DFT results

With DFT-HSE06, we obtain for monoclinic Pb₂CdO₂Br₂ (C2/m) a calculated energy gap of 3.09 eV.
Calculations on a Zn_{Mn} center in Heusler Co₂MnGa (Fm3̄m) (1/8 substitution) with WC (remark: doubtful) yield a total spin magnetic moment of the cell of 29.33 μB.
Calculations on Mg2WRh3 (P4/mmm) with r2SCAN+SOC yield an average DOS within approximately ±0.4 eV of the Fermi level of 0.584 states/eV per atom.
With DFT-HSE06, we obtain for a (010) film of BaSr2FeO5 (about 12 Å thick (on the ordered crystal's own axes), with S for the outermost O) a highest spin moment of any atom of 4.041 μB.
With DFT (LDA), we obtain for a neutral Ag_{Ti} center (next to 8 Al, 2 Ni and 2 Ti) in orthorhombic Ti₄NiAgAl₆ (Imm2) (24-site supercell) an average DOS within approximately ±0.4 eV of the Fermi level of 0.713 states/eV per atom.
Calculations on a Cr_{Si} center in rutile-type silica (1/16 substitution) with r2SCAN+rVV10 yield a ΔE_sub of 2.79 eV.
Calculations on a 2D form of monoclinic ZrV₂SnSe₈ (C2) (2 monolayers) with HSE06+D3(BJ) yield an E_vac − E_VBM of 6.04 eV.
Calculations on a W_{Zr} center (15-fold site) in orthorhombic Zr₃AlN (Cmcm) (1/18 substitution) with DFT-PBEsol yield an average DOS within approximately ±0.4 eV of the Fermi level of 0.569 states/eV per atom.
Calculations on Br substituting for Te (3-fold site) in AsTe2 (C2/m) (1 in 24) with MACE-MPA-0 (machine-learned potential) yield a ΔE_sub of -0.60 eV.
With DFT-PBEsol, we obtain for the monoclinic thallium(I) carbonate (001) surface (C2/m) (slab thickness = 19.2 Å) an electron affinity (EA) of 2.86 eV.
In experiments on CoPt (P4/mmm), the volume is 13.34 Å³/atom (diffraction). With DFT-r2SCAN, we obtain for CoPt (P4/nmm) an atomic volume of 13.2 Å³ per atom.
Calculations on the rhombohedral TiPt₂Al₄ (101̄1) surface (R3̄m) (slab thickness = 10.9 Å) with DFT-r2SCAN yield an E_vac − EF of 4.48 eV.
With DFT-HSE06, we obtain for the antifluorite lithium oxide (311) surface (slab thickness = 18.0 Å) a calculated smallest valence-to-conduction band gap at the same k-point of 4.209 eV.
Calculations on orthorhombic In₄Ga₁₁GeP₄As₁₂ (Imm2) with DFT-r2SCAN yield a calculated gap between the highest occupied and lowest unoccupied levels of 0.000 eV.
Calculations on the monoclinic MgHf₅N₆ (010) surface (C2/m) (slab thickness = 14.2 Å) with DFT-r2SCAN yield a surface energy γ of 3.31 J/m2.
Calculations on the tetragonal BaSc₂As₂ (101) surface (I4/mmm) (slab thickness = 4.2 Å) with DFT-PBEsol yield an E_vac − EF of 3.13 eV.
Calculations on the monoclinic Nb₂Te₃ (010) surface (C2/m) (slab thickness = 7.3 Å) with MVS yield an average DOS within approximately ±0.2 eV of the Fermi level of 0.389 states/eV per atom.
With DFT-HSE06, we obtain for a neutral N-on-C antisite in CoAg3C6N6 (P-31m) (32-atom cell) a calculated widest gap in the density of states around EF of 2.809 eV, a calculated gap between the highest occupied and lowest unoccupied levels of 2.809 eV, a total spin magnetic moment of the cell of 1 μB and a highest spin moment of any atom of 0.798 μB.
Calculations on monoclinic CsAsH (C2/m) with DFT-PBEsol yield a bulk modulus of 11 GPa.
With DFT-PBEsol, we obtain for orthorhombic Sr₂CaAu (Pnma) an atomic volume of 36.4 Å³ per atom.
With HISS, we obtain for the cubic Ti₆Ga₂C (111) surface (Fm3̄m) (slab thickness = 4.7 Å) (remark: doubtful) an E_vac − EF of 4.03 eV.
Calculations on a neutral Pd_{S} center in cubic PdBiS (P2₁3) (24-atom supercell, elemental reference states) with vdW-DF2 (remark: doubtful: it includes the strain energy of another functional's geometry) yield a defect formation enthalpy ΔHf of 1.28 eV.
With DFT-HSE06, we obtain for Ta5Nb (R-3m) an E_f of 0.06 eV/atom.
With HISS, we obtain for a (112̄0) slab of CaLa₂Ir (film thickness ~8 Å, plane indexed on the ordered lattice, Sr replacing the outermost Ca atoms) an average DOS within approximately ±0.2 eV of the Fermi level of 0.924 states/eV per atom.
Calculations on a 2D form of monoclinic AgBrCl (Cm) (3 monolayers) with HSE06+D3(BJ) yield an average DOS within approximately ±0.2 eV of the Fermi level of 0.672 states/eV per atom.
With DFT-r2SCAN, we obtain for the (11-20) surface of V2RhC (P63/mmc) (7.1 Å film) a mean distance to the closest neighbouring atom of 2.101 Å, an extent of the slab's atomic coordinates along the surface normal of 5.965 Å and a minimum atomic pair distance r_min of 1.939 Å.
Calculations on a neutral As vacancy in zinc-blende AlAs (F-43m) (54-atom cell, As-rich) with PET-OMat-S (machine-learned potential) yield a defect formation enthalpy ΔHf of 3.75 eV.
With DFT-r2SCAN, we obtain for the trigonal EuCd₂Sb₂ (0001) surface (P3̄m1) (slab thickness = 14.9 Å) (remark: doubtful) an average DOS within approximately ±0.2 eV of the Fermi level of 0.268 states/eV per atom.
Calculations on NaGaSi (P63/mmc) with HISS yield a conduction-band effective mass of 0.37 m0.
With DFT-PBEsol, we obtain for tetragonal Zn₅S₂SeTe₂ (I4̄m2) a reciprocal of the direction-averaged inverse hole effective mass of 0.251 m0, a GH of 28.02 GPa, a Hill-averaged Young's modulus of 73.14 GPa, a stiffness matrix element C11 of 109.5 GPa and a stiffness matrix element C12 of 30.07 GPa.
With DFT-HSE06, we obtain for orthorhombic SrCu₂O₃ (Cmmm) an average DOS within approximately ±0.4 eV of the Fermi level of 0.244 states/eV per atom.
Calculations on a neutral V_{O} center (site 2 of 4) in monoclinic BaGa₄O₇ (C2/c) (24-site supercell) with N12-SX yield a calculated widest gap in the density of states around EF of 3.691 eV and a calculated gap between the highest occupied and lowest unoccupied levels of 3.691 eV.